Pb2CdSnSe2S2 (P2/m), 2 + 2 superlattice; HSE06; calculated E_gap: 0.00 eV
NiCr2B2 (Immm); PBEsol; calculated E_gap: 0.00 eV
TiMoCN (P-3m1); PBEsol; near-Fermi-level density of states (DOS, window half-width ≈ 0.4 eV): 0.618 states/eV per atom; electron spin polarization in an energy window around E_F: 6.20 %; largest atomic spin magnetic moment: 0.455 μ_B
ordered IrSn0.5Ge0.5 (P-6m2), 1 + 1 superlattice; HSE06; calculated E_gap: 0.00 eV
LiSeAsS (Pm); revPBE0; median of the energy distribution of optical transitions: 2.153 eV
ordered SrMg0.5Zn0.5PF (P21/m), 2 + 2 superlattice; PBEsol; ΔE_f: -2.00 eV/atom
Pd2YSiP (I4mm); HSE06 (remark: doubtful: it includes the strain energy of another functional's geometry); ΔE_f: -1.15 eV/atom
ordered Sr0.5Ca0.5MoO4 (P-1), 2 + 2 superlattice; PET-OMAD-S+D3(BJ) (machine-learned potential); G_VRH: 35.38 GPa; aggregate Young's modulus Y (VRH): 92.54 GPa; Hill-averaged Poisson ratio: 0.308; polycrystalline longitudinal sound velocity: 5.204 km s⁻¹; isotropic aggregate V_S: 2.743 km s⁻¹; Debye temperature from elastic wave velocities: 386.6 K
Al2YLaO6 (P4/mmm), 2 + 2 superlattice; evGW0@r2SCAN; median of the energy distribution of optical transitions: 11.08 eV
CuBSeS (P-4), 2 + 2 superlattice; HSE06; median of the energy distribution of optical transitions: 6.802 eV
FeB-type TiSi; r²SCAN; lattice parameter along the a axis: 6.509 Å; unit-cell parameter b: 3.636 Å; lattice parameter c: 4.993 Å; calculated density: 4.270 g cm⁻³; average nearest-neighbor distance: 2.477 Å; average distance d_avg from Si to the 9 nearest atoms: 2.569 Å; vs measured: a = 6.55, b = 3.64, c = 4.99 Å (published cell of synthetic TiSi, on the paper's own axes), density 4.21 g/cm³ (X-ray)
Rb6TeSe5 (P31m); PBEsol; calculated E_gap: 0.56 eV
AlW2Nb (P4/mmm); mBEEF (remark: doubtful: it includes the strain energy of another functional's geometry); ΔE_f: 0.07 eV/atom
ordered ScHf0.5Zr0.5N2 (P4/mmm), 2 + 2 superlattice; PET-OMAD-S (machine-learned potential); ΔE_f: -2.09 eV/atom
ordered GeSe0.25S0.25Te0.5 (Pm), 2 + 2 superlattice; rev-vdW-DF2; ΔE_f: -0.14 eV/atom
α-VIr (Cmmm); MS1; near-Fermi-level density of states (DOS, window half-width ≈ 0.4 eV): 0.604 states/eV per atom